## VCo3Ni3 [P6_3/m], (10-10) surface, thickness t = 11.4 Å
r²SCAN results
remark: doubtful
density of states within about 0.2 eV of the Fermi level: 0.740 states/eV per atom
spin polarisation near the Fermi level: -41.60 %
largest spin moment on one atom: 2.109 μB

## Cs5Nb2S4Br9 [Immm], neutral vacant niobium site, relative to the pure elements, supercell of 40 atoms
r²SCAN results
defect formation energy: 6.04 eV

## fergusonite LaNbO4 [C2/c], Hf substituting for Nb, 1 in 4
CAM-B3LYP results
remark: doubtful
calculated widest gap near the Fermi level: 3.988 eV
calculated gap between filled and empty levels: 3.988 eV
experiment: undoped LaNbO4 (monoclinic fergusonite, C2/c): band gap 4.35 eV (powder, UV-vis diffuse reflectance)

## tritin tetraoxide [P2_1/c]
HSE06+D3 results
calculated band gap: 2.56 eV
experiment: Sn3O4 (P21/c): band gap 2.46 eV (powder, nanostructure, UV-vis diffuse reflectance)

## FeCoAl2 [P4/mmm], zinc substitutional on cobalt, substituted fraction x = 1/8
GGA-PBEsol results
density of states within about 0.4 eV of the Fermi level: 0.851 states/eV per atom
spin polarisation near the Fermi level: -14.01 %
net spin moment of the cell: 1.481 μB
largest spin moment on one atom: 0.234 μB

## orthorhombic iron tetraboride, (001) surface, thickness t = 9.0 Å
GGA-PBEsol results
density of states within about 0.2 eV of the Fermi level: 0.259 states/eV per atom
spin polarisation near the Fermi level: -7.19 %
largest spin moment on one atom: 0.810 μB

## NaCr3O8 [C2/m]
GGA-PBEsol results
calculated widest gap near the Fermi level: 0.331 eV
calculated gap between filled and empty levels: 0.331 eV

## Fe4Pt3Ni [C2/m]
r²SCAN results
energy of formation: -0.29 eV per atom

## Ir2CoAl [P3m1], (11-20) surface, thickness t = 4.1 Å
PBEsol+DMFT results
calculated band gap: 0.00 eV

## Hf3Au5 [P4/mmm], neutral Au vacancy (site 2 of 3), 32-atom cell, Au-rich
GGA-PBEsol results
defect formation energy: 1.88 eV

## Ca2NiCu [R3m], (11-20) surface, thickness t = 8.1 Å
mBEEF results
work function: 3.03 eV

## V3B4 [Immm], (010) surface, thickness t = 4.5 Å
HISS results
density of states within about 0.2 eV of the Fermi level: 0.277 states/eV per atom

## SnGeTe2 [R3m], 2D sheet, 1 monolayer
HSE12s results
remark: doubtful
electron affinity: 4.35 eV

## CeTeCl [P4/nmm], (100) surface, thickness t = 4.4 Å
PBEsol+D3(BJ) results
largest spin moment on one atom: 0.951 μB

## gamma′-Ni3Al [Pm-3m]
GGA-PBEsol results
energy of formation: -0.45 eV per atom
experiment: formation enthalpy -153 kJ/mol (298 K, Knudsen effusion mass spectrometry)

## Rh4Al [I4/m], (110) surface, thickness t = 4.2 Å
HISS results
remark: doubtful: it includes the strain energy of another functional's geometry
surface energy: 2.61 J/m²

## zinc-blende CdSe [F-43m], Sn substituting for Cd, 1 in 16
MACE-MPA-0 (machine-learned potential) results
substitution energy: 1.11 eV

## InSiO3 [P-31m], (11-20) surface, 7.1 Å film
r²SCAN results
ionization potential: 7.28 eV

## Si3As4 [P-43m], neutral vacant silicon site, As-rich limit, 28-atom supercell
PET-MAD-S 1.6+D3(BJ) (machine-learned potential) results
defect formation energy: 0.88 eV

## Cu3Au-type VPt3
r²SCAN results
density of states within about 0.4 eV of the Fermi level: 0.877 states/eV per atom
spin polarisation near the Fermi level: 56.40 %
largest spin moment on one atom: 1.752 μB
experiment: VPt3 (phase not stated): ordered moment 1 μB (for V, 1.7 K, atomically ordered)

## Fe6IrGa [R-3m], mercury substitutional on gallium, substituted fraction x = 1/4
BLYP results
density of states within about 0.4 eV of the Fermi level: 0.894 states/eV per atom
spin polarisation near the Fermi level: -18.68 %
net spin moment of the cell: 59.23 μB
largest spin moment on one atom: 2.481 μB

## Sc4InC2S [P-6m2], (11-20) surface, thickness t = 8.4 Å
r²SCAN results
remark: doubtful
density of states within about 0.2 eV of the Fermi level: 0.366 states/eV per atom

## ZrPtPd2 [Cmcm], (001) surface, thickness t = 4.6 Å
SOGGA results
remark: doubtful: it includes the strain energy of another functional's geometry
surface energy: 1.99 J/m²

## Au6Ag2Zn3 [C2/m], Hg substituting for Ag, 1 in 6
GGA-PBEsol results
density of states within about 0.4 eV of the Fermi level: 0.245 states/eV per atom

## IrAlF6 [R-3], manganese substitutional on iridium, substituted fraction x = 1/4
GGA-PBEsol results
net spin moment of the cell: 4 μB
largest spin moment on one atom: 3.727 μB

## InAlSe2 [P-1], (100) surface, thickness t = 14.8 Å
r²SCAN results
ionization potential: 5.00 eV

## Cu8Se [I4/mmm], (100) surface, 3.9 Å film
GGA-PBEsol results
remark: doubtful
density of states within about 0.2 eV of the Fermi level: 0.365 states/eV per atom

## RbAgI2 [I-4m2]
r²SCAN results
hole mass (harmonic mean over directions): 0.736 m_e

## Ti5O [C2/c], neutral vacant oxygen site, Ti-rich limit, 36-atom supercell
GGA-PBEsol results
defect formation energy: 0.12 eV

## Mg5In [Amm2], (100) surface, thickness t = 8.1 Å
GGA-PBEsol results
work function: 3.52 eV

## MgAcReO6 [P312]
TASK results
hole mass (harmonic mean over directions): 2.026 m_e

## FeCo5 [P-3m1], (10-10) surface, 6.8 Å film
r²SCAN results
remark: doubtful: the cells may differ in a second way, such as a distortion that only some of them made, so their differences needn't come from the stated change
net moment: 1.93 μB per atom